trechmannite (AgAsS2) / DFT-r2SCAN / mean static permittivity 11.5 / mean polar phonon 22 meV / mean phonon 21 meV
Sr3Al4O9 (space group P-1) / DFT-r2SCAN / mean static permittivity 8.3 / mean polar phonon 53 meV / mean phonon 50 meV
BaCuScTe3 (space group Cmcm) / DFT-r2SCAN / mean static permittivity 18.9 / mean polar phonon 22 meV / mean phonon 14 meV
La6MoO12 (space group R-3) / DFT-r2SCAN / mean static permittivity 31.2 / mean polar phonon 65 meV / mean phonon 35 meV
ordered Mg0.75Cd0.25Se (space group P-43m) / DFT-r2SCAN / mean static permittivity 7.3 / mean polar phonon 35 meV / mean phonon 22 meV
chalcopyrite zinc tin arsenide / DFT-r2SCAN / mean static permittivity 15.7 / mean polar phonon 30 meV / mean phonon 20 meV [measured: static permittivity 15.6 (300 K)]
ordered In0.25Al0.75As (space group P-43m) / DFT-r2SCAN / mean static permittivity 11.2 / mean polar phonon 40 meV / mean phonon 27 meV
Zn3BeSe4 (space group P-43m) / DFT-r2SCAN / mean static permittivity 9.0 / mean polar phonon 35 meV / mean phonon 24 meV
dolomite (calcium magnesium carbonate) / DFT-r2SCAN / mean static permittivity 7.4 / mean polar phonon 62 meV / mean phonon 71 meV [measured: static permittivity 8 (dolomite)]
Mg2SnGeP4 (space group I-4) / DFT-r2SCAN / mean static permittivity 10.7 / mean polar phonon 46 meV / mean phonon 30 meV
HfSiO4 (space group I41/amd) / DFT-r2SCAN / mean static permittivity 11.4 / mean polar phonon 78 meV / mean phonon 59 meV [measured: static permittivity 9.71 (powder, LCR meter at 1 MHz)]